First-principles data

IrCa4O6 in R-3c by r²SCAN+rVV10 → volume 13 Å³/atom; vs measured: volume 12.59 Å³/atom (293 K, diffraction)
Ta3NbC4 in Cmmm by r2SCAN → elongation of the equilibrium shape 1, flatness of the equilibrium shape 1.038, share of the equilibrium shape on its main form of face 66 %, mean surface energy of the equilibrium shape 1.65 J/m², formation energy of a 5 nm particle -0.507 eV per atom, sphericity of the equilibrium shape 0.81